Computed values

At the PBE level, hexagonal F2Hg (P63mc, hexagonal) shows an atomic volume of 16 Å³/atom. Experimentally, F2Hg (Fm-3m) has a volume of 14.17 Å³/atom (diffraction).